DFT results

W3MoSe6Te2 [Pm, no. 6], under biaxial strain of -0.8% in the (001) plane by HSE06@PBE → calculated band gap 1.20 eV
ZrGeSiO6 [P2, no. 3], at 5 GPa by PBEsol → calculated lowest direct bandgap 4.825 eV
BaPbHf2O6 [P4/mmm, no. 123], ε_biax = -2.4% in the (001) plane, all other strains zero by PBE → reciprocal of the direction-averaged inverse hole effective mass 0.545 m0, strain energy per atom 22.51 meV/atom, average in-plane stress (tensile positive) -10.95 GPa
InAl3P4 [P3m1, no. 156] by PBEsol → reciprocal of the direction-averaged inverse hole effective mass 0.355 m0
CdMg2ZnO4 [Pm, no. 6] by PBE → calculated lowest direct bandgap 1.514 eV
CuO, sheet, +1.2% uniaxial strain in its plane, at right angles to a shortest lattice vector by PBEsol → electronic DOS in a window of about ±0.2 eV centered on the Fermi energy 0.440 states/eV per atom, in-plane uniaxial stress (+ tensile, − compressive) 0.863 N/m
Pd2Ge [P63/mmc] by PBE → electronic DOS in a window of about ±0.2 eV centered on the Fermi energy 0.508 states/eV per atom
ZrHfP2Cl2, 2D sheet by PBEsol → average in-plane Young's modulus of the sheet 59.29 N/m
Mg6LuSc [P-6m2, no. 187], +3.6% shear deformation between [11-20] and [0001] by PBEsol → electronic DOS in a window of about ±0.2 eV centered on the Fermi energy 0.864 states/eV per atom, strain energy per atom 1.622 meV/atom, shear stress τ 0.667 GPa
perovskite BaZrS3 [Pnma], +3% biaxial strain in the (100) plane, other dimensions held by PBEsol (remark: doubtful) → ε_s 44.4; vs observed: unstrained BaZrS3 (distorted perovskite (GdFeO3 type), Pnma): static permittivity = 80 (single crystal, impedance spectroscopy)
In4YSb3N8 [P3m1] by PBEsol → volume per atom 16.8 Å^3/atom
Hf3W3Ga2 [R32, no. 155], under biaxial strain of +1% in the (0001) plane by PBE → electronic DOS in a window of about ±0.2 eV centered on the Fermi energy 1.012 states/eV per atom, strain energy per atom 2.266 meV/atom, average in-plane stress (tensile positive) 2.158 GPa
AlN, 2D sheet by GLLB-SC → reciprocal of the direction-averaged inverse hole effective mass 2.046 m0
Ba4HfZrPb2O12 [P4/mmm, no. 123] by PBE+U (remark: doubtful: the gap is so narrow that the bands may be crossed or inverted) → calculated lowest direct bandgap 0.058 eV
rutile-type SiO2 by PBEsol (remark: without LO-TO splitting) → maximum zone-center phonon frequency (no LO-TO splitting) 926 cm⁻¹; vs observed: highest zone-centre phonon = 967 cm⁻¹ (rutile (stishovite), Raman scattering)
Li2CaGeO4 [I-42m, no. 121], under biaxial strain of -0.5% in the (001) plane by GW (G₀W₀@PBE) → calculated lowest direct bandgap 6.744 eV
WS3 [P6/mmm, no. 191] by PBE → volume per atom 28.0 Å^3/atom
Sc2GaAlO6 [P-6m2], +1.6% uniaxial strain along [0001], other dimensions held by PBEsol → electron effective mass 0.54 m0
Gd3MnB7 [Cmcm, no. 63] by PBE+U → unit cell dimension a 3.450 Å, lattice parameter b 16.01 Å, length of lattice vector c 9.413 Å
corundum-type Ga2O3 by RPBE (remark: doubtful: it includes the strain energy of another functional's geometry) → ΔE relative to C2/m -11.91 meV/atom
Pt2SiO4 [Fd-3m, no. 227] by PBEsol → mass density 10.12 g/cm³, average nearest-neighbor distance ⟨d_NN⟩ 1.835 Å, unit cell dimension a 8.585 Å, average Pt-site bond length (6 nearest neighbors) 2.265 Å
FeNiO2 [P2/m, no. 10] by PBE (remark: doubtful: the average over energy may be far from the value at the Fermi level itself, and can even change the other way) → electronic DOS in a window of about ±0.4 eV centered on the Fermi energy 0.757 states/eV per atom
InGaAlP3 [P3m1, no. 156] by GFN1-xTB (tight binding) → B_0 71 GPa
Cs2TlVF6 [Fm-3m, no. 225] by PBE → volume per atom 20.6 Å^3/atom; vs observed: volume = 19.68 Å³/atom (diffraction)
TiVO4 [I-4m2], started as Imm2 by PBEsol → mass density 4.128 g/cm³, average nearest-neighbor distance ⟨d_NN⟩ 1.908 Å, unit cell dimension a 3.740 Å, length of lattice vector c 9.362 Å, shortest V nearest-neighbor distance 1.900 Å
TiMoN [I41md, no. 109], uniaxially strained by +1.2% along [100] by PET-MAD-S 1.6 (machine-learned potential) → volume per atom 12.1 Å^3/atom
Zn4SnSiO8 [F-43m, no. 216], +1.2% shear deformation between [110] and [001] by PBEsol → strain energy per atom 0.301 meV/atom, shear stress τ 0.778 GPa
Sc2GeHfO7 [Cm, no. 8], under biaxial strain of -1% in the (001) plane by r2SCAN → volume per atom 13.4 Å^3/atom
SnGeO4 [Pnc2, no. 30], under biaxial strain of -3% in the (001) plane by r2SCAN → unit cell dimension a 4.857 Å, lattice parameter b 4.421 Å, length of lattice vector c 5.720 Å, mass density 6.905 g/cm³, average nearest-neighbor distance ⟨d_NN⟩ 1.866 Å, minimum first-shell distance around O 1.823 Å
Sc4InB2N7 [Cm, no. 8], under biaxial strain of -0.5% in the (001) plane by SevenNet-0 (machine-learned potential) → volume per atom 12.0 Å^3/atom
Te-I, at 1.5 GPa by PET-OMat-S+D3(BJ) (machine-learned potential) → lowest optical phonon frequency at Γ (imaginary shown as negative) 73.61 cm⁻¹
Mo3ReS5Se3 [P3m1, no. 156], under biaxial strain of +1.6% in the (0001) plane by PBE+D3(BJ) → out-of-plane strain ε_⊥ for the (0001) orientation -0.547 %